Computed values

Within DFT (r2SCAN), NiCu3Ag2 (No. 164) (+1% uniaxial strain along [0001]) is found to have a volume per atom of 13 Å³/atom.
Within DFT (PBEsol), Rh2CdLi3 (No. 65) is found to have a volume per atom of 14 Å³/atom.
Pd2Cu2InSn (No. 107) was studied in r2SCAN+rVV10, where its volume per atom equals 16 Å³/atom.
In5NAs3Sb (No. 160) (at 0.5 GPa) was studied in DFT (PBEsol), where its volume per atom equals 26 Å³/atom.
Within DFT (r2SCAN), Ba3Lu2Se6 (No. 139) is found to have a volume per atom of 33 Å³/atom.
Within optB88-vdW, LaFeGe3 (No. 107) (-2.25% biaxial strain in the (001) plane) is found to have a volume per atom of 19 Å³/atom. Experimentally, unstrained LaFeGe3 (I4mm) has a volume of 19.01 Å³/atom (295 K, diffraction).
Within DFT (PBEsol), VW2B2 (P4/mbm) is found to have a volume per atom of 11 Å³/atom.
Within DFT (r2SCAN), TiRh2Al3 (No. 123) is found to have a volume per atom of 14 Å³/atom.
V2Fe (No. 70) was studied in HSE03, where its volume per atom equals 12 Å³/atom.
Within DFT (PBEsol), LiSrN (No. 131) is found to have a volume per atom of 18 Å³/atom.
Within hybrid DFT (HSE06), PtCu2 (No. 139) is found to have a volume per atom of 13 Å³/atom.
Within DFT (LDA), Ti2VGeSi5 (No. 5) is found to have a volume per atom of 13 Å³/atom.
Within MACE-MPA-0 (machine-learned potential), rhombohedral LAO (No. 167) (-4.5% biaxial strain in the (0001) plane) is found to have a volume per atom of 10 Å³/atom. In experiments on unstrained LaAlO3 (R-3c), the volume is 11.05 Å³/atom (diffraction).
Within DFT (LDA), tantalum diarsenide (TaAs2) (No. 12) is found to have a volume per atom of 17 Å³/atom.
Ti4TaWAl6 (No. 12) was studied in hybrid DFT (HSE06), where its volume per atom equals 16 Å³/atom.
Within SevenNet-l3i5 (machine-learned potential), Ta4NiCo (No. 97) is found to have a volume per atom of 16 Å³/atom.
HgZn2Te3 (No. 156) was studied in PET-OMat-S (machine-learned potential), where its volume per atom equals 32 Å³/atom.
ordered GaBr0.25Cl0.75 (No. 8) was studied in rVV10, where its volume per atom equals 27 Å³/atom.
Au2AgPd3In2 (No. 21) was studied in vdW-DF2, where its volume per atom equals 20 Å³/atom.
Within GFN1-xTB (tight binding), GeSi7C2 (R3m) (at 6 GPa) is found to have a volume per atom of 17 Å³/atom.
RaCd2Bi2 (No. 164) was studied in hybrid DFT (HSE06), where its volume per atom equals 36 Å³/atom.
Within vdW-DF, CdSn4Se5 (I4/m) is found to have a volume per atom of 30 Å³/atom.
Cu2SiS3 (No. 36) was studied in PET-OMat-S (machine-learned potential), where its volume per atom equals 18 Å³/atom.
NbRuIrCo (No. 47) (at 3 GPa) was studied in optB88-vdW, where its volume per atom equals 14 Å³/atom.
MoSi2-type Ti2Pd (No. 139) (-2.25% uniaxial strain along [100]) was studied in PET-OMAD-S (machine-learned potential), where its volume per atom equals 16 Å³/atom. Experiment gives unstrained Ti2Pd (I4/mmm) a volume of 16.00 Å³/atom (diffraction).
Within r2SCAN+SOC, NbTa2VC2 (No. 6) is found to have a volume per atom of 13 Å³/atom.
Hf3SSe5 (P3m1) was studied in rVV10, where its volume per atom equals 25 Å³/atom.
Within DFT (LDA), NiAs-type MgO (P63/mmc) is found to have a volume per atom of 9 Å³/atom. As measured, MgO (Fm-3m) has a volume of 9.33 Å³/atom (diffraction).
Sb2Se3 (C2/m) was studied in SCAN+rVV10, where its volume per atom equals 27 Å³/atom. In experiments on Sb2Se3 (Pnma), the volume is 26.92 Å³/atom (diffraction).
Within EAM (force field), B19 TiPt (Pmma) (-2% biaxial strain in the (001) plane) is found to have a volume per atom of 16 Å³/atom. When unstrained TiPt (Pm-3m) is measured, the volume is 16.26 Å³/atom (diffraction).
PrIrPt (Imma) was studied in MS-PBEl, where its volume per atom equals 19 Å³/atom.
Within DFT (PBEsol), SrCa2As2 (No. 164) (-1.2% biaxial strain in the (0001) plane) is found to have a volume per atom of 29 Å³/atom.